Crystal, Space group, expt., Functional, Result
ScAlO₃ perovskite, -, "a = 5.232, b = 7.205, c = 4.937 Å (283 K, diffraction, on the paper's own axes), density = 4.28 g/cm³ (perovskite)", GGA-PBE, a-axis length 5.264 Å; unit cell dimension b 7.299 Å; unit-cell parameter c 4.974 Å; density 4.169 g/cc; average nearest-neighbor distance 1.942 Å; d_min(Al–first shell) 1.899 Å
Sr2Hg4CdSn, R-3m, -, GGA-PBEsol, N(E) within ~0.2 eV of E_F 0.487 states/eV per atom